First-principles data

chalcopyrite AgInS2 (I-42d); optB88-vdW; lattice parameter a: 5.927 Å; cell parameter along the c axis: 11.409 Å [lab value: a = 5.82, c = 11.17 Å (chalcopyrite, 298 K)]
RbSc(SeO3)2 (P63mc); LAK; lattice parameter a: 5.641 Å; cell parameter along the c axis: 12.141 Å [lab value: a = 5.593, c = 12.233 Å (298 K, diffraction)]